Relaxed structures from a DFT study of Er on C's site in Si2CN4 (Aea2)

They can include metastable forms and reference structures, such as a clean host or a free molecule. Learned potentials proposed many of the starting structures, and made any amorphous part.

A periodic cell (C11ErN48Si24, charge -5), relaxed in HSE06 with forces of up to 0.11 eV/Å left:
84
Lattice="10.9346 0 0 5.4673 -6.963 -7.2743 5.4673 6.963 -7.2743" pbc="T T T"
C 16.436 -0.044 -14.32
N 13.496 -1.037 -11.961
N 19.264 -1.228 -11.8
C 19.117 -0.038 -11.847
N 18.933 1.153 -11.844
N 13.36 1.207 -11.442
C 12.98 0.016 -11.223
C 11.735 -0.13 -10.17
N 11.333 -1.338 -9.892
Si 10.514 -2.748 -9.768
Si 11.432 2.631 -9.762
Si 13.114 -4.209 -9.695
N 11.209 0.976 -9.687
Si 16.88 2.839 -9.659
Si 14.11 4.016 -9.738
Si 7.71 -4.23 -9.599
Si 15.844 -2.828 -9.643
Si 8.684 4.263 -9.629
C 16.357 -0.001 -9.414
N 16.653 1.158 -9.439
N 16.074 -1.165 -9.332
N 8.942 -3.073 -8.99
N 11.602 -3.875 -8.927
N 17.105 -3.712 -8.887
N 14.326 -3.244 -8.921
N 12.885 3.147 -8.898
N 7.444 3.236 -8.92
N 10.171 3.614 -8.913
N 15.599 3.69 -8.934
Si 8.848 -2.508 -7.351
N 9.152 -0.809 -7.426
Si 11.425 -4.173 -7.255
Si 14.149 -2.856 -7.255
Si 10.353 4.1 -7.282
Si 15.866 4.281 -7.266
C 8.644 0.255 -7.218
Si 13.075 2.809 -7.239
Si 7.623 2.91 -7.242
Si 6.233 -3.774 -7.138
N 13.666 -1.23 -7.072
N 10.89 5.724 -7.101
N 5.453 5.8 -7.138
Er 7.31 6.738 -7.08
C 13.548 -0.036 -7.039
N 13.431 1.156 -6.97
N 8.164 1.328 -6.959
N 11.055 -5.812 -6.933
N 12.948 -3.84 -6.491
N 10.245 -3.175 -6.518
N 15.641 -3.145 -6.496
N 7.477 -2.812 -6.461
N 6.083 3.086 -6.523
N 11.543 3.141 -6.46
N 14.293 3.773 -6.507
N 8.806 3.957 -6.486
N 6.695 -5.167 -6.335
Si 7.46 -4.298 -4.988
Si 13.094 -4.159 -4.797
Si 10.297 -2.874 -4.822
Si 4.844 -2.787 -4.811
Si 5.988 2.784 -4.849
Si 11.378 2.821 -4.771
Si 14.156 4.073 -4.823
Si 8.584 4.356 -4.771
N 5.078 -1.124 -4.665
N 10.657 -1.2 -4.575
C 5.407 0.015 -4.583
C 10.805 -0.008 -4.559
N 5.784 1.149 -4.481
N 10.903 1.196 -4.52
N 11.567 -3.803 -4.078
N 6.088 -3.631 -4.055
N 8.818 -3.314 -4.12
N 3.328 -3.147 -4.055
N 7.5 3.16 -4.082
N 4.714 3.654 -4.107
N 10.178 3.878 -4.065
N 12.92 3.125 -4.043
C 2.799 0.042 -2.628
N 8.256 -1.27 -2.276
C 8.165 -0.079 -2.239
N 8.062 1.123 -2.167
N 2.922 -1.104 -1.871
N 2.499 1.121 -1.846

A periodic cell (C11ErN48Si24, charge +2, net moment 1 μB), relaxed in DD-RSH-CAM:
84
Lattice="10.9346 0 0 5.4673 -6.963 -7.2743 5.4673 6.963 -7.2743" pbc="T T T"
C 16.383 0.035 -14.307
N 13.887 -1.203 -11.857
C 19.115 0.04 -11.852
N 18.956 1.218 -11.911
C 13.676 -0.033 -11.822
N 19.265 -1.138 -11.747
N 13.471 1.14 -11.74
Si 7.669 -4.133 -9.668
Si 8.745 4.081 -9.658
Si 14.225 4.205 -9.666
Si 13.07 -4.067 -9.65
Si 15.88 -2.866 -9.63
Si 10.354 -2.747 -9.631
Si 11.501 2.849 -9.624
Si 16.933 2.78 -9.628
N 16.3 -1.225 -9.401
N 10.636 -1.1 -9.395
C 16.389 -0.031 -9.413
C 10.925 0.057 -9.386
N 16.475 1.169 -9.384
N 11.212 1.215 -9.328
N 17.052 -3.971 -8.903
N 11.591 -3.685 -8.883
N 8.849 -3.198 -8.876
N 14.355 -3.211 -8.893
N 7.516 3.148 -8.888
N 13.014 3.31 -8.876
N 10.253 3.806 -8.896
N 15.809 3.974 -8.909
N 16.528 -6.441 -7.533
Si 5.937 -4.45 -7.229
Si 11.429 -4.103 -7.227
Si 8.624 -2.865 -7.2
Si 14.207 -2.809 -7.223
Si 7.653 2.81 -7.198
Si 13.224 2.895 -7.213
Si 10.416 4.171 -7.22
Si 15.936 4.46 -7.165
N 5.397 6.217 -7.084
N 11.122 -5.754 -7.032
N 14.007 -1.123 -7.019
C 8.048 -0.046 -6.967
C 13.805 0.06 -7.033
N 7.868 1.138 -6.955
N 13.608 1.244 -7.006
N 10.702 5.823 -7.013
N 8.223 -1.232 -6.927
N 7.453 -3.965 -6.482
N 12.919 -3.674 -6.461
N 15.68 -3.406 -6.473
N 10.168 -3.195 -6.466
N 11.684 3.245 -6.481
N 6.178 3.39 -6.457
N 8.929 3.715 -6.462
N 14.412 3.951 -6.48
Si 7.658 -4.21 -4.777
Si 13.132 -4.116 -4.814
Si 10.385 -2.858 -4.815
Si 4.96 -2.849 -4.835
Si 5.956 2.863 -4.816
Si 11.483 2.867 -4.833
Si 8.731 4.122 -4.801
Si 14.196 4.225 -4.784
N 5.294 -1.179 -4.718
C 5.444 0.011 -4.731
C 10.953 -0.003 -4.705
N 5.588 1.2 -4.705
N 11.15 1.163 -4.656
N 10.792 -1.189 -4.497
N 3.443 -3.186 -4.054
N 12.973 3.211 -4.054
N 6.176 -3.761 -4.023
N 11.626 -3.756 -4.021
N 8.885 -3.195 -4.045
N 7.477 3.199 -4.048
N 10.233 3.718 -4.029
N 4.747 3.807 -4.021
N 2.618 1.141 -2.274
N 2.688 -1.238 -2.159
N 8.74 -1.028 -2.219
C 2.798 -0.026 -2.238
C 8.224 0.083 -2.198
Er 11.179 -0.676 -2.067
N 7.854 1.194 -2.144

A periodic cell (C11ErN48Si24, charge +1), relaxed in DD-RSH-CAM with forces of up to 0.15 eV/Å left:
84
Lattice="10.9346 0 0 5.4673 -6.963 -7.2743 5.4673 6.963 -7.2743" pbc="T T T"
C 16.379 0.035 -14.308
C 19.12 0.034 -11.854
N 18.945 1.21 -11.901
N 13.892 -1.201 -11.844
N 19.282 -1.143 -11.754
C 13.676 -0.032 -11.818
N 13.473 1.141 -11.732
Si 7.663 -4.132 -9.668
Si 8.747 4.089 -9.661
Si 14.24 4.21 -9.657
Si 13.069 -4.069 -9.649
Si 15.889 -2.874 -9.622
Si 10.347 -2.75 -9.627
Si 16.924 2.806 -9.616
Si 11.507 2.855 -9.624
N 16.291 -1.217 -9.405
N 10.639 -1.099 -9.405
C 16.388 -0.023 -9.414
C 10.924 0.059 -9.392
N 16.481 1.178 -9.384
N 11.207 1.218 -9.331
N 17.053 -3.977 -8.91
N 11.59 -3.678 -8.878
N 8.843 -3.193 -8.873
N 14.355 -3.214 -8.894
N 7.52 3.156 -8.889
N 13.019 3.308 -8.874
N 10.256 3.808 -8.895
N 15.815 3.999 -8.904
N 16.438 -6.305 -7.51
Si 5.912 -4.599 -7.248
Si 11.422 -4.098 -7.223
Si 8.602 -2.879 -7.192
Si 14.226 -2.836 -7.216
Si 7.644 2.82 -7.197
Si 13.235 2.889 -7.209
Si 10.417 4.166 -7.218
Si 15.956 4.537 -7.145
N 5.519 6.165 -7.131
N 11.106 -5.751 -7.032
N 14.009 -1.141 -7.017
C 8.05 -0.045 -6.97
C 13.803 0.041 -7.036
N 7.88 1.141 -6.963
N 13.599 1.226 -7.015
N 10.711 5.82 -7.013
N 8.218 -1.232 -6.928
N 7.443 -3.977 -6.485
N 12.916 -3.682 -6.46
N 15.689 -3.438 -6.479
N 10.162 -3.19 -6.461
N 11.684 3.237 -6.481
N 6.171 3.373 -6.459
N 8.93 3.717 -6.458
N 14.414 3.932 -6.475
Si 4.963 -2.87 -4.856
Si 7.657 -4.208 -4.789
Si 13.13 -4.121 -4.812
Si 10.383 -2.853 -4.807
Si 5.952 2.856 -4.826
Si 11.482 2.864 -4.828
Si 8.729 4.123 -4.796
Si 14.201 4.213 -4.792
N 5.292 -1.192 -4.727
C 5.446 -0.002 -4.734
C 10.954 -0.004 -4.695
N 5.594 1.187 -4.7
N 11.151 1.165 -4.649
N 10.787 -1.187 -4.501
N 3.446 -3.196 -4.056
N 12.971 3.219 -4.055
N 6.178 -3.763 -4.022
N 11.626 -3.758 -4.02
N 8.885 -3.195 -4.04
N 7.471 3.199 -4.047
N 10.233 3.724 -4.028
N 4.746 3.794 -4.013
C 2.814 -0.018 -2.264
N 2.649 1.153 -2.301
N 2.717 -1.226 -2.188
N 8.711 -1.024 -2.225
C 8.206 0.086 -2.199
N 7.825 1.196 -2.152
Er 11.161 -0.552 -1.988

A periodic cell (C11ErN48Si24, charge -1), relaxed in DD-RSH-CAM:
84
Lattice="10.9346 0 0 5.4673 -6.963 -7.2743 5.4673 6.963 -7.2743" pbc="T T T"
C 16.372 0.021 -14.335
Er 12.611 -0.37 -14.143
N 13.743 -1.144 -12.04
N 19.286 -1.18 -11.884
C 19.129 0.001 -11.925
N 18.953 1.181 -11.907
C 13.65 0.013 -11.603
N 13.463 1.147 -11.381
Si 13.113 -4.205 -9.695
Si 7.674 -4.056 -9.673
Si 15.844 -2.863 -9.66
Si 10.419 -2.802 -9.74
N 10.902 -1.183 -9.658
Si 11.395 2.828 -9.71
Si 16.861 2.789 -9.687
Si 14.126 4.049 -9.749
Si 8.655 4.15 -9.662
C 10.928 0.009 -9.579
N 16.142 -1.212 -9.463
C 16.391 -0.044 -9.485
N 16.644 1.117 -9.475
N 10.961 1.197 -9.474
N 15.6 3.661 -8.951
N 11.61 -3.777 -8.942
N 17.11 -3.756 -8.883
N 14.34 -3.257 -8.931
N 8.907 -3.104 -8.942
N 7.427 3.214 -8.922
N 12.878 3.181 -8.923
N 10.164 3.783 -8.919
N 9.062 -0.846 -7.388
Si 11.446 -4.118 -7.268
Si 14.178 -2.839 -7.27
Si 8.829 -2.525 -7.293
Si 7.594 2.847 -7.251
Si 13.066 2.803 -7.266
Si 10.342 4.16 -7.255
Si 15.829 4.196 -7.281
C 8.552 0.208 -7.186
Si 6.218 -3.827 -7.134
N 13.792 -1.195 -7.122
C 13.571 -0.024 -7.098
N 5.366 5.728 -7.083
N 11.102 -5.77 -7.032
N 13.341 1.145 -7.037
N 8.083 1.276 -6.952
N 10.66 5.815 -7.048
N 12.946 -3.766 -6.502
N 10.234 -3.18 -6.517
N 15.658 -3.173 -6.488
N 6.082 3.087 -6.521
N 11.55 3.199 -6.492
N 14.296 3.72 -6.514
N 8.795 3.881 -6.516
N 7.46 -2.877 -6.415
N 6.804 -5.199 -6.334
Si 7.502 -4.165 -5.044
Si 5.959 2.791 -4.854
Si 14.168 4.144 -4.871
Si 13.091 -4.152 -4.833
Si 10.327 -2.87 -4.827
Si 4.86 -2.79 -4.816
Si 11.423 2.794 -4.824
Si 8.684 4.164 -4.81
N 10.676 -1.205 -4.588
N 5.071 -1.133 -4.566
C 5.385 0.013 -4.57
C 10.886 -0.033 -4.613
N 11.107 1.145 -4.592
N 5.671 1.167 -4.506
N 11.581 -3.803 -4.085
N 6.097 -3.689 -4.063
N 8.838 -3.317 -4.129
N 3.34 -3.158 -4.057
N 7.463 3.204 -4.079
N 12.924 3.219 -4.071
N 4.722 3.722 -4.101
N 10.189 3.742 -4.065
N 8.304 -1.245 -2.304
C 8.151 -0.067 -2.274
C 2.731 0.04 -2.209
N 7.981 1.12 -2.22
N 2.602 1.218 -2.238
N 2.801 -1.151 -1.984

A periodic cell (C11ErN48Si24, charge -2, net moment 1 μB), relaxed in DD-RSH-CAM with forces of up to 0.11 eV/Å left:
84
Lattice="10.9346 0 0 5.4673 -6.963 -7.2743 5.4673 6.963 -7.2743" pbc="T T T"
C 16.405 -0.015 -14.325
N 13.79 -1.112 -12.151
C 19.125 -0.028 -11.892
N 18.962 1.156 -11.882
N 19.265 -1.212 -11.842
C 13.662 0.029 -11.688
N 13.484 1.153 -11.406
Si 13.127 -4.197 -9.692
Si 10.416 -2.829 -9.72
Si 11.407 2.821 -9.698
Si 16.887 2.799 -9.671
Si 14.143 4.043 -9.738
Si 7.67 -4.172 -9.616
Si 15.848 -2.846 -9.648
N 10.907 -1.206 -9.638
C 10.951 -0.014 -9.573
Si 8.665 4.214 -9.648
N 16.066 -1.178 -9.457
C 16.373 -0.024 -9.473
N 16.679 1.123 -9.457
N 11.005 1.175 -9.479
N 11.623 -3.796 -8.929
N 17.11 -3.705 -8.86
N 14.346 -3.257 -8.914
N 8.912 -3.14 -8.927
N 7.449 3.219 -8.919
N 12.896 3.177 -8.909
N 15.612 3.655 -8.939
N 10.179 3.759 -8.91
N 9.093 -0.853 -7.383
Si 11.453 -4.15 -7.256
Si 14.174 -2.847 -7.251
Si 8.843 -2.538 -7.289
Si 7.612 2.847 -7.254
Si 10.375 4.127 -7.253
Si 15.859 4.231 -7.276
C 8.55 0.191 -7.198
Si 13.102 2.804 -7.25
Er 7.175 6.734 -7.173
Si 6.225 -3.788 -7.118
N 13.731 -1.215 -7.099
C 13.577 -0.033 -7.085
N 5.4 5.762 -7.137
N 11.087 -5.795 -7.023
N 13.412 1.146 -7.038
N 8.041 1.244 -6.985
N 10.761 5.769 -7.031
N 12.959 -3.804 -6.489
N 10.249 -3.197 -6.506
N 15.662 -3.139 -6.472
N 6.107 3.111 -6.51
N 11.583 3.169 -6.475
N 14.32 3.732 -6.495
N 8.846 3.821 -6.507
N 7.475 -2.851 -6.397
N 6.774 -5.165 -6.311
Si 7.501 -4.172 -5.035
Si 13.113 -4.166 -4.811
Si 10.338 -2.884 -4.817
Si 4.867 -2.78 -4.796
Si 5.983 2.806 -4.849
Si 11.435 2.78 -4.802
Si 14.167 4.109 -4.837
Si 8.704 4.189 -4.829
N 10.693 -1.22 -4.581
N 5.108 -1.125 -4.555
C 5.417 0.022 -4.561
C 10.876 -0.043 -4.602
N 11.052 1.142 -4.587
N 5.719 1.173 -4.512
N 11.596 -3.814 -4.076
N 8.849 -3.319 -4.117
N 7.481 3.239 -4.069
N 4.733 3.71 -4.086
N 10.208 3.76 -4.057
N 6.11 -3.677 -4.043
N 3.353 -3.162 -4.048
N 12.946 3.147 -4.04
C 2.779 0.034 -2.478
N 8.313 -1.245 -2.299
C 8.168 -0.066 -2.28
N 8.005 1.123 -2.24
N 2.836 -1.138 -1.938
N 2.418 1.141 -1.939

A periodic cell (C11ErN48Si24, charge -3), relaxed in DD-RSH-CAM with forces of up to 0.19 eV/Å left:
84
Lattice="10.9346 0 0 5.4673 -6.963 -7.2743 5.4673 6.963 -7.2743" pbc="T T T"
C 16.414 -0.023 -14.311
N 13.81 -1.115 -12.131
C 19.129 -0.027 -11.889
N 18.963 1.158 -11.878
N 19.272 -1.21 -11.84
C 13.664 0.028 -11.696
N 13.49 1.153 -11.403
Si 13.129 -4.2 -9.688
Si 10.411 -2.839 -9.706
Si 11.394 2.825 -9.688
Si 16.895 2.805 -9.662
Si 14.142 4.031 -9.734
Si 7.666 -4.229 -9.606
Si 15.851 -2.847 -9.64
N 10.911 -1.213 -9.63
C 10.954 -0.019 -9.565
Si 8.65 4.285 -9.637
N 16.043 -1.17 -9.457
C 16.369 -0.021 -9.476
N 16.692 1.121 -9.463
N 11.006 1.169 -9.47
N 11.627 -3.805 -8.921
N 14.346 -3.262 -8.904
N 8.908 -3.142 -8.923
N 7.455 3.222 -8.916
N 12.89 3.172 -8.904
N 15.608 3.644 -8.935
N 10.173 3.759 -8.904
N 17.11 -3.689 -8.849
N 9.095 -0.848 -7.378
Si 8.843 -2.538 -7.291
Si 7.609 2.856 -7.253
Si 10.375 4.123 -7.253
Si 15.856 4.247 -7.276
Er 7.162 6.788 -7.325
Si 11.451 -4.156 -7.247
Si 14.177 -2.852 -7.241
C 8.541 0.192 -7.198
Si 13.103 2.802 -7.244
N 16.299 5.781 -7.166
Si 6.235 -3.784 -7.112
N 13.727 -1.22 -7.098
C 13.577 -0.038 -7.082
N 11.093 -5.802 -7.01
N 13.414 1.142 -7.049
N 8.014 1.239 -6.993
N 10.79 5.759 -7.004
N 12.961 -3.812 -6.481
N 10.248 -3.199 -6.501
N 15.664 -3.144 -6.467
N 6.106 3.128 -6.503
N 11.585 3.164 -6.47
N 14.321 3.725 -6.487
N 8.859 3.798 -6.491
N 7.481 -2.84 -6.39
N 6.777 -5.155 -6.301
Si 7.495 -4.185 -5.029
Si 13.121 -4.156 -4.795
Si 10.335 -2.881 -4.812
Si 4.868 -2.779 -4.789
Si 5.979 2.804 -4.845
Si 11.438 2.777 -4.793
Si 14.163 4.098 -4.827
Si 8.704 4.187 -4.822
N 10.683 -1.219 -4.58
N 5.184 -1.138 -4.587
C 5.432 0.02 -4.563
C 10.869 -0.042 -4.6
N 11.013 1.147 -4.6
N 5.733 1.173 -4.517
N 11.594 -3.811 -4.07
N 8.846 -3.324 -4.113
N 7.479 3.238 -4.061
N 4.735 3.712 -4.076
N 6.108 -3.684 -4.035
N 3.36 -3.156 -4.04
N 12.94 3.151 -4.035
N 10.208 3.761 -4.049
C 2.803 0.055 -2.681
N 8.31 -1.252 -2.301
C 8.168 -0.073 -2.278
N 8.008 1.118 -2.234
N 2.83 -1.098 -1.938
N 2.372 1.111 -1.937

A periodic cell (C11ErN48Si24, charge -5), relaxed in DD-RSH-CAM with forces of up to 0.20 eV/Å left:
84
Lattice="10.9346 0 0 5.4673 -6.963 -7.2743 5.4673 6.963 -7.2743" pbc="T T T"
Er 12.712 -0.198 -14.3
C 16.431 -0.032 -14.327
N 13.493 -1.109 -11.942
C 19.117 -0.024 -11.875
N 18.938 1.16 -11.858
N 19.255 -1.209 -11.848
N 13.372 1.152 -11.617
C 12.985 -0.01 -11.291
C 11.751 -0.101 -10.206
N 11.31 -1.286 -9.909
Si 10.535 -2.714 -9.765
Si 11.444 2.676 -9.752
Si 13.122 -4.205 -9.678
Si 15.847 -2.829 -9.653
N 11.291 1.021 -9.719
Si 16.892 2.829 -9.655
Si 14.135 4.025 -9.738
Si 7.719 -4.213 -9.586
Si 8.678 4.275 -9.611
C 16.361 -0.002 -9.454
N 16.072 -1.159 -9.415
N 16.661 1.148 -9.445
N 8.967 -3.072 -8.976
N 11.629 -3.822 -8.911
N 17.121 -3.665 -8.875
N 14.346 -3.249 -8.906
N 7.445 3.236 -8.905
N 12.891 3.199 -8.891
N 10.174 3.638 -8.893
N 15.608 3.66 -8.922
N 9.073 -0.864 -7.352
Si 14.157 -2.816 -7.25
Si 8.873 -2.569 -7.325
Si 10.347 4.109 -7.259
Si 15.867 4.244 -7.257
Si 11.461 -4.16 -7.25
C 8.585 0.209 -7.202
Si 13.074 2.829 -7.243
Si 7.623 2.89 -7.236
Si 6.182 -3.794 -7.137
N 13.673 -1.194 -7.115
C 13.531 -0.011 -7.083
N 5.438 5.754 -7.123
N 11.139 -5.815 -7.004
N 13.39 1.168 -7.019
N 8.123 1.292 -7.009
N 10.794 5.752 -7.048
N 12.969 -3.802 -6.478
N 10.271 -3.199 -6.496
N 15.649 -3.05 -6.488
N 6.097 3.081 -6.51
N 14.305 3.742 -6.488
N 8.818 3.894 -6.47
N 7.528 -2.979 -6.438
N 11.563 3.181 -6.449
N 6.512 -5.189 -6.318
Si 7.413 -4.304 -5.034
Si 13.111 -4.147 -4.792
Si 10.308 -2.888 -4.802
Si 4.851 -2.769 -4.788
Si 5.972 2.794 -4.841
Si 11.4 2.81 -4.773
Si 14.162 4.088 -4.819
Si 8.582 4.301 -4.768
N 10.644 -1.203 -4.579
N 5.116 -1.127 -4.554
C 10.831 -0.025 -4.59
N 10.976 1.166 -4.586
C 5.38 0.024 -4.55
N 5.697 1.17 -4.522
N 11.591 -3.795 -4.063
N 8.836 -3.34 -4.103
N 7.482 3.135 -4.065
N 4.72 3.686 -4.095
N 10.172 3.819 -4.057
N 6.095 -3.621 -4.048
N 3.339 -3.143 -4.036
N 12.926 3.152 -4.026
C 2.804 0.058 -2.584
N 8.324 -1.247 -2.295
C 8.178 -0.071 -2.243
N 8.018 1.118 -2.162
N 2.894 -1.098 -1.851
N 2.481 1.14 -1.823

A periodic cell (C11ErN48Si24, net moment 1 μB), relaxed in DD-RSH-CAM:
84
Lattice="10.9346 0 0 5.4673 -6.963 -7.2743 5.4673 6.963 -7.2743" pbc="T T T"
C 16.347 0.04 -14.335
Er 12.815 -0.323 -14.128
N 13.751 -1.138 -12.052
N 19.291 -1.172 -11.922
C 19.126 0.009 -11.936
N 18.951 1.189 -11.906
C 13.66 0.013 -11.585
N 13.475 1.149 -11.384
Si 14.114 4.051 -9.753
Si 13.11 -4.198 -9.691
Si 7.67 -4.049 -9.677
Si 15.842 -2.865 -9.66
Si 10.415 -2.795 -9.737
N 10.892 -1.178 -9.651
Si 11.382 2.826 -9.715
Si 16.869 2.777 -9.701
Si 8.653 4.156 -9.669
C 10.917 0.013 -9.572
N 16.151 -1.215 -9.465
C 16.395 -0.047 -9.483
N 16.641 1.116 -9.469
N 10.951 1.202 -9.468
N 15.596 3.65 -8.955
N 11.606 -3.773 -8.944
N 17.105 -3.768 -8.886
N 14.34 -3.256 -8.929
N 8.902 -3.103 -8.943
N 7.424 3.22 -8.925
N 12.869 3.181 -8.932
N 10.16 3.795 -8.924
N 9.021 -0.847 -7.377
Si 11.445 -4.104 -7.268
Si 14.18 -2.836 -7.27
Si 8.825 -2.529 -7.294
Si 13.041 2.793 -7.276
Si 7.607 2.85 -7.259
Si 15.793 4.072 -7.293
Si 10.336 4.173 -7.262
C 8.52 0.209 -7.175
Si 6.21 -3.848 -7.143
N 13.808 -1.188 -7.116
C 13.576 -0.021 -7.094
N 11.098 -5.757 -7.031
N 13.339 1.149 -7.033
N 5.492 5.599 -6.982
N 10.584 5.841 -7.047
N 8.055 1.28 -6.94
N 12.945 -3.76 -6.505
N 10.233 -3.169 -6.517
N 15.66 -3.192 -6.49
N 6.097 3.129 -6.509
N 11.544 3.216 -6.495
N 14.281 3.724 -6.526
N 8.789 3.891 -6.518
N 7.462 -2.92 -6.418
N 6.802 -5.241 -6.35
Si 7.503 -4.16 -5.043
Si 14.16 4.149 -4.868
Si 13.09 -4.143 -4.837
Si 10.324 -2.857 -4.828
Si 4.861 -2.791 -4.822
Si 5.958 2.798 -4.836
Si 11.419 2.799 -4.827
Si 8.687 4.157 -4.806
N 10.671 -1.197 -4.578
N 5.095 -1.137 -4.576
C 5.39 0.014 -4.593
C 10.884 -0.026 -4.615
N 11.107 1.152 -4.6
N 5.66 1.173 -4.546
N 11.577 -3.797 -4.089
N 6.093 -3.704 -4.072
N 8.832 -3.307 -4.129
N 3.338 -3.146 -4.062
N 7.461 3.208 -4.076
N 12.923 3.224 -4.074
N 4.717 3.734 -4.105
N 10.188 3.743 -4.066
C 8.159 -0.063 -2.259
N 8.345 -1.24 -2.247
C 2.726 0.044 -2.215
N 7.973 1.121 -2.227
N 2.602 1.222 -2.233
N 2.786 -1.146 -1.966

A periodic cell (C11ErN48Si24, charge +3), relaxed in HSE06 with forces of up to 0.28 eV/Å left:
84
Lattice="10.9346 0 0 5.4673 -6.963 -7.2743 5.4673 6.963 -7.2743" pbc="T T T"
C 16.433 -0.046 -14.299
N 10.885 0.122 -14.002
C 13.665 0.003 -11.896
N 13.508 1.19 -11.922
N 13.825 -1.182 -11.829
N 19.251 -1.174 -11.759
C 19.107 0.017 -11.825
N 18.959 1.206 -11.841
Si 7.664 -4.18 -9.7
Si 13.132 -4.089 -9.7
Si 10.397 -2.849 -9.678
Si 15.83 -2.712 -9.705
Si 11.474 2.755 -9.678
Si 16.923 2.852 -9.697
Si 8.773 4.09 -9.678
Si 14.174 4.111 -9.706
C 10.956 -0.061 -9.416
C 16.426 0.039 -9.419
N 11.175 1.118 -9.437
N 16.511 1.232 -9.44
N 10.742 -1.24 -9.335
N 16.35 -1.165 -9.341
N 11.61 -3.858 -8.952
N 16.996 -3.863 -8.969
N 15.714 3.876 -8.958
N 8.873 -3.274 -8.93
N 14.34 -3.12 -8.931
N 7.487 3.236 -8.931
N 12.979 3.188 -8.92
N 10.253 3.709 -8.922
N 16.183 6.167 -7.474
Si 11.458 -4.191 -7.264
Si 8.732 -2.809 -7.278
Si 7.653 2.838 -7.259
Si 10.416 4.105 -7.255
Si 15.848 4.205 -7.281
Si 5.995 -4 -7.25
Si 14.152 -2.77 -7.247
Si 13.164 2.839 -7.238
N 8.344 -1.184 -7.064
C 8.12 -0.001 -7.068
N 11.115 -5.817 -6.988
N 13.852 -1.142 -6.961
C 13.743 0.053 -6.985
N 7.889 1.177 -7.022
N 10.824 5.727 -7.029
N 13.642 1.249 -6.945
N 7.491 -3.78 -6.517
N 12.962 -3.776 -6.517
N 10.23 -3.205 -6.529
N 15.669 -3.208 -6.489
N 11.626 3.12 -6.492
N 6.158 3.338 -6.506
N 8.899 3.758 -6.509
N 14.345 3.915 -6.514
Si 10.385 -2.855 -4.867
Si 8.719 4.165 -4.85
Si 7.652 -4.159 -4.833
Si 13.134 -4.135 -4.839
Si 4.938 -2.803 -4.806
Si 5.986 2.85 -4.848
Si 11.455 2.837 -4.819
Si 14.189 4.192 -4.805
N 10.735 -1.16 -4.666
C 5.473 0.017 -4.678
N 5.629 1.206 -4.684
N 5.325 -1.175 -4.622
C 10.887 0.017 -4.619
N 11.009 1.207 -4.327
N 6.15 -3.795 -4.076
N 11.621 -3.74 -4.089
N 3.418 -3.165 -4.08
N 8.872 -3.166 -4.103
N 12.987 3.149 -4.085
N 7.507 3.184 -4.096
N 4.767 3.791 -4.082
N 10.239 3.816 -4.083
N 8.346 -1.15 -2.215
C 8.175 0.026 -2.226
N 8.311 1.248 -2.155
N 3.064 -1.161 -2.144
C 2.687 -0.046 -2.149
N 2.144 1.067 -2.094
Er 10.711 0.751 -1.912

A periodic cell (C11ErN48Si24, net moment 1 μB), relaxed in HSE06 with forces of up to 0.12 eV/Å left:
84
Lattice="10.9346 0 0 5.4673 -6.963 -7.2743 5.4673 6.963 -7.2743" pbc="T T T"
C 16.402 -0.003 -14.328
Er 10.868 -0.003 -12.61
N 13.176 1.102 -11.991
N 19.559 -1.131 -11.946
C 13.656 -0.014 -11.923
C 19.115 -0.001 -11.899
N 13.971 -1.159 -11.824
N 18.859 1.162 -11.832
Si 13.164 -4.15 -9.706
Si 7.669 -4.13 -9.705
Si 10.424 -2.861 -9.724
Si 15.881 -2.818 -9.708
Si 16.912 2.838 -9.694
Si 11.447 2.857 -9.714
Si 14.202 4.132 -9.703
Si 8.703 4.152 -9.701
N 10.826 -1.195 -9.606
N 11.047 1.196 -9.553
N 16.236 -1.179 -9.496
C 10.938 0 -9.536
C 16.394 0.009 -9.509
N 16.551 1.196 -9.49
N 17.105 -3.755 -8.957
N 8.912 -3.175 -8.969
N 14.367 -3.17 -8.956
N 7.501 3.175 -8.955
N 12.959 3.176 -8.968
N 10.222 3.786 -8.952
N 11.647 -3.783 -8.95
N 15.702 3.789 -8.949
Si 11.475 -4.152 -7.279
Si 5.923 -4.1 -7.274
Si 8.735 -2.823 -7.293
Si 14.182 -2.79 -7.285
Si 7.675 2.785 -7.285
Si 13.136 2.824 -7.292
Si 10.392 4.145 -7.278
Si 15.957 4.169 -7.249
N 13.642 -1.202 -7.07
C 8.303 0.003 -7.089
C 13.566 -0.006 -7.085
N 8.235 1.198 -7.091
N 13.46 1.185 -7.058
N 11.094 -5.778 -7.021
N 8.399 -1.191 -7.046
N 10.774 5.773 -7.024
N 5.185 -5.527 -6.839
N 5.623 5.618 -6.786
N 7.497 -3.76 -6.556
N 6.135 2.953 -6.557
N 14.369 3.753 -6.553
N 12.993 -3.805 -6.527
N 10.248 -3.191 -6.535
N 15.725 -2.959 -6.541
N 11.617 3.181 -6.535
N 8.872 3.801 -6.532
Si 7.62 -4.133 -4.895
Si 13.106 -4.126 -4.853
Si 10.379 -2.825 -4.859
Si 6.031 2.766 -4.866
Si 11.481 2.811 -4.86
Si 8.758 4.129 -4.86
Si 14.239 4.111 -4.898
Si 4.902 -2.76 -4.848
N 10.681 -1.18 -4.607
C 10.924 -0.005 -4.624
N 11.165 1.17 -4.601
C 5.475 0.001 -4.461
N 5.202 -1.164 -4.42
N 5.749 1.164 -4.423
N 6.124 -3.753 -4.119
N 11.61 -3.762 -4.103
N 8.882 -3.269 -4.105
N 3.411 -3.216 -4.099
N 7.517 3.226 -4.101
N 12.982 3.239 -4.107
N 4.796 3.733 -4.119
N 10.254 3.759 -4.108
N 2.87 -1.179 -2.213
N 8.327 -1.201 -2.245
C 2.71 0.008 -2.223
C 8.211 -0.007 -2.245
N 2.569 1.2 -2.202
N 8.069 1.184 -2.221
